| compound | symmetry | system | experiment | functional | remark | computed band gap E_g [eV] |
|---|---|---|---|---|---|---|
| K3Mg2F7 | No. 139 | - | - | r2SCAN0 | - | 10.29 |
| Co3Au7 | No. 12 | - | - | r2SCAN-L | - | 0.00 |
| ScHfCoNi | No. 216 | shear strain of +3.38% between the [001] and [110] directions | - | DFT-HSE06 | - | 0.00 |
| carbon diselenide | No. 62 | - | - | MVS | - | 2.57 |
| In3Ga2N2Sb3 | No. 5 | - | - | TASK | - | 0.00 |
| In2GaP2As | No. 71 | external pressure of 20 GPa | - | DFT-HSE06 | - | 0.00 |
| ferroelectric thiourea (thiocarbamide) | - | external pressure of 1 GPa | - | r2SCAN+D3(BJ)-ATM | - | 3.60 |
| ZrTiCo2 | No. 131 | - | - | BEEF-vdW | - | 0.00 |
| HgZnTe2 | P3m1 | - | - | DFT (LDA) | doubtful: so small a gap may close between the k-points | 0.06 |
| MgPt2 | No. 62 | - | - | DFT-HSE06 | - | 0.00 |
| Nb2TaV2Al | No. 12 | shear strain of +3% between the [001] and [010] directions | - | DFT-r2SCAN | - | 0.00 |
| Ga2TeSe | P-6m2 | - | GaTe0.5Se0.5 (alloy, monoclinic, C2/m): band gap = 1.8 eV (nanostructure, photoluminescence) | rev-vdW-DF2 | doubtful: the gap is so narrow that the bands may be crossed or inverted | 0.02 |
| CaTiGe2O7 | No. 5 | -1% (001) biaxial strain | - | DFT-PBEsol | - | 3.18 |
| Sc2PSe | No. 59 | +0.75% (001) biaxial strain | - | HSE12 | - | 0.00 |
| Ba2RuCdN | No. 123 | at the lattice parameters of Ba2RuZnN | - | DFT-r2SCAN | - | 0.00 |
| C7H7NO3Te | No. 2 | - | - | rVV10 | - | 1.29 |
| Pb2Cd2SnS5 | I4mm | +0.5% biaxial strain in the (110) plane | - | DFT-HSE06 | - | 0.69 |
| C20H16 | No. 2 | external pressure of 4.5 GPa | - | rVV10 | doubtful: the cell isn't fully relaxed | 2.54 |
| RuCo2Ni | No. 8 | external pressure of 16 GPa | - | DFT (LDA) | - | 0.00 |
| C10H8Br2F2Sb2Pt | No. 2 | (100) in-plane biaxial strain of +2%, no out-of-plane cell relaxation | - | rVV10 | doubtful: the gap is so narrow that the bands may be crossed or inverted | 0.12 |
| silicon(IV) selenide | No. 227 | - | SiSe2 (phase not stated): band gap = 2.4 eV | HSEsol | - | 0.00 |
| fluorite-type PtSn2 | - | -1.5% (111) biaxial strain | - | DFT-r2SCAN | - | 0.00 |
| Mo3VS2Se6 | No. 6 | (001) in-plane biaxial strain of +2.4%, no out-of-plane cell relaxation | - | rev-vdW-DF2 | - | 0.00 |
| Sc3Y2Ga2N7 | R3m | -1.2% biaxial strain in the (0001) plane | - | r2SCAN+rVV10 | - | 0.76 |